- PbZnBiCl in P-6m2, (0001) in-plane biaxial strain of -2%: rev-vdW-DF2 volume 26.8 Å³/atom
- ordered Hf0.75Ti0.25O2 in C222: HSE06 hybrid DFT calculated smallest direct gap 4.703 eV
- Cd3Hg3S5Se in P3m1, -3% (0001) biaxial strain, out-of-plane dimension fixed: PET-OMAD-S (machine-learned potential) energy relative to the unstrained cell 19.71 meV/atom, mean in-plane stress, positive in tension -4.351 GPa
- Rb6V2O7 in P2_1/c: PBE+U energy of formation -2.08 eV/atom
- ceria (CeO2) in Fm-3m, (111) in-plane biaxial strain of -2%: r2SCAN0 calculated band gap 4.71 eV; vs experimental value: unstrained CeO2 (Fm-3m): band gap = 3.19 eV
- Rb3VSi2O7 in Cmcm: PBE+U net moment 0.15 μB/atom
- TaW in I4_1/amd: DFT (PBE) density 17.80 g/cm³, mean distance to the nearest neighbour 2.806 Å, lattice constant a 6.479 Å, lattice constant c 6.484 Å
- spinel cadmium indate: MACE-MPA-0+D3(BJ) (machine-learned potential) volume 14.2 Å³/atom; vs experimental value: volume = 13.75 Å³/atom (diffraction)